Simulation summary

m-zirconium(IV) oxide, at 3 GPa by DFT-PBEsol => elastic Debye temperature θ$_D$ 584.1 K
ordered AlP$_{0.5}$Sb$_{0.5}$ [P$\bar{4}$m2, no. 115] by DFT-PBEsol => hole effective mass (harmonic mean over directions) 0.234 m_e, VRH shear modulus G 35.65 GPa, polycrystalline Young's modulus (Hill) 90.91 GPa, elastic constant C$_{11}$ 123.1 GPa, elastic constant C$_{12}$ 28.86 GPa
zinc telluride, +0.5% biaxial strain in the (001) plane by WC => computed minimum direct band gap 1.159 eV; vs expt.: unstrained ZnTe (F-43m): band gap 2.26 eV
Ag [Fm-3m], -0.75% biaxial strain in the (001) plane by EAM (force field) => mean atomic volume 17 A^3/atom; vs expt.: unstrained Ag (Fm-3m): volume 16.87 Å³/atom (diffraction)
columbium by DFT-PBEsol (remark: doubtful) => λ$_e$-ph 1.386; vs expt.: electron–phonon coupling constant 1.16 (femtosecond pump-probe reflectivity)
stishovite (SiO2) [P42/mnm], at 8 GPa by DFT-PBEsol => B$_0$ 332 GPa; vs expt.: SiO2 (stishovite, P42/mnm) at ambient pressure: bulk modulus 298 GPa (isothermal, derived from shock data, shock Hugoniot data)
ZrWN [P3m1] by DFT (r2SCAN) => ab-plane electron-phonon resistivity at 300 K 27.39 μΩ cm, phonon contribution to the c-axis resistivity at 300 K 20.03 μΩ cm, λ$_e$-ph 0.556, conduction-electron mean free path at 300 K 5.554 nm
platinum by DFT (r2SCAN) => density of states within about 0.2 eV of the Fermi energy 1.737 states/eV per atom, average Fermi velocity 4.391 10⁵ m/s, intraband plasma frequency ω$_p$ (isotropic average) 8.870 eV, product of resistivity and electron mean free path, averaged over directions 3.584 10⁻¹⁶ Ω m²; vs expt.: plasma energy 6.6 eV (300 K, infrared Drude fit)
ordered Hf$_{0.75}$Ti$_{0.25}$C [Pm$\bar{3}$m, no. 221] by DFT (r2SCAN) (remark: doubtful: it includes the strain energy of another functional's geometry) => mixing energy relative to TiC and HfC in the Fm$\bar{3}$m structure 43.26 meV atom⁻¹
rock-salt caesium fluoride [Fm$\bar{3}$m, no. 225] by SCAN => ν$_{VRH}$ 0.319, polycrystalline longitudinal elastic wave velocity v$_l$ 3.026 km s⁻¹, S-wave velocity of the polycrystalline material 1.560 km s⁻¹, elastic Debye temperature θ$_D$ 173.6 K; vs expt.: Poisson's ratio 0.318 (Voigt-Reuss-Hill average of Haussühl's measured elastic constants), Debye temperature 245 K (from measurements near half the Debye temperature)
cassiterite (tin(IV) oxide), -0.8% biaxial strain in the (001) plane by DFT-PBEsol => a-axis lattice constant 4.737 Å, unit-cell edge length c 3.240 Å, ρ 6.884 g/cm^3, average nearest-neighbour interatomic distance 2.054 Å, shortest center-to-vertex distance in the O coordination polyhedron 2.054 Å, longest O–neighbour distance in the first coordination sphere 2.075 Å; vs expt.: unstrained SnO2 (cassiterite, P42/mnm): density 6.95 g/cm³ (single crystal); unstrained SnO2 (rutile, P42/mnm): a = 4.737, c = 3.186 Å (low temperature)
ordered Mg$_{0.5}$Cd$_{0.5}$Se [R3m, no. 160], on the lattice of MgZnSe2 by DFT-PBEsol => lowest q = 0 optical phonon frequency ν$_{opt}$ (minus sign if imaginary) 13.32 cm^-1
titanium monosulphide [P4/nmm, no. 129] by DFT-PBEsol => density of states within about 0.2 eV of the Fermi energy 0.873 states/eV per atom, average Fermi velocity 3.492 10⁵ m/s, VRH shear modulus G 52.23 GPa, polycrystalline Young's modulus (Hill) 133.9 GPa, elastic constant C$_{11}$ 202.9 GPa, elastic constant C$_{12}$ 103.0 GPa
Li3Sb [Fm-3m], -1.5% uniaxial strain along [111] by DFT-PBEsol => polycrystalline longitudinal elastic wave velocity v$_l$ 4.589 km s⁻¹, S-wave velocity of the polycrystalline material 2.862 km s⁻¹, elastic Debye temperature θ$_D$ 366.3 K
zircon-type LuVO4 [I41/amd], at 3 GPa by optB88-vdW => computed minimum direct band gap 2.912 eV; vs expt.: LuVO4 (I41/amd): optical gap 3.76 eV (at an unstated temperature, by optical absorption, on a single crystal)
B2 rhodium aluminide [Pm$\bar{3}$m, no. 221] by DFT-PBEsol => mean atomic volume 13 A^3/atom
CuPt-ordered Ga$_{0.5}$Al$_{0.5}$As by vdW-DF-cx => computed minimum direct band gap 0.842 eV
BN [F-43m] by DFT-PBEsol => average κ$_L$ at 300 K 899.8 W/m-K, average κ$_L$ at 300 K (isotopically pure) 1903 W/m-K; vs expt.: thermal conductivity 749 W/(m K) (cubic, 300 K)
gallium mononitride by PET-OMat-S (machine-learned potential) => average κ$_L$ at 300 K 188.6 W/m-K, in-plane (⊥ c) lattice thermal conductivity at 300 K 191.9 W/m-K, c-axis κ$_{lat}$ at 300 K 181.9 W/m-K, average κ$_L$ at 300 K (isotopically pure) 252.2 W/m-K; vs expt.: thermal conductivity 230 W/(m K) (295 K), thermal conductivity 2 W/(cm K), or 200 W/(m K) (single crystal, 1e+18 carriers per cm³, in the basal plane, 298 K, n-type, laser flash), thermal conductivity 2 W/(cm K), or 200 W/(m K) (single crystal, 1e+18 carriers per cm³, along c, 298 K, n-type, laser flash)
alpha-hafnium metal by DFT-PBEsol => a-axis lattice constant 3.160 Å, unit-cell edge length c 5.001 Å, ρ 13.71 g/cm^3, average nearest-neighbour interatomic distance 3.095 Å, shortest center-to-vertex distance in the Hf coordination polyhedron 3.095 Å, longest Hf–neighbour distance in the first coordination sphere 3.160 Å; vs expt.: a = 3.188, c = 5.044 Å (hcp (A3), 293 K), density 13.3 g/cm³ (α)
breithauptite (nickel monoantimonide), at 15 GPa by DFT-PBEsol => lowest q = 0 optical phonon frequency ν$_{opt}$ (minus sign if imaginary) 167.0 cm^-1, ab-plane electron-phonon resistivity at 300 K 5.713 μΩ cm, phonon contribution to the c-axis resistivity at 300 K 7.555 μΩ cm, λ$_e$-ph 0.232, conduction-electron mean free path at 300 K 16.55 nm
zinc-blende cadmium monosulfide [F$\bar{4}$3m, no. 216] by hybrid DFT (HSE06) => computed band gap 2.2 eV; vs expt.: band gap 2.42 eV (sphalerite, 298 K)
C54 TiSi2 [Fddd], -0.75% uniaxial strain along [010] by MACE-MPA-0 (machine-learned potential) => strain energy 0.584 meV atom⁻¹, uniaxial stress (+ tensile, − compressive) -1.788 GPa
Mo1 N1 Ti1 [R3m, no. 160] by DFT-PBEsol => lowest q = 0 optical phonon frequency ν$_{opt}$ (minus sign if imaginary) 202.6 cm^-1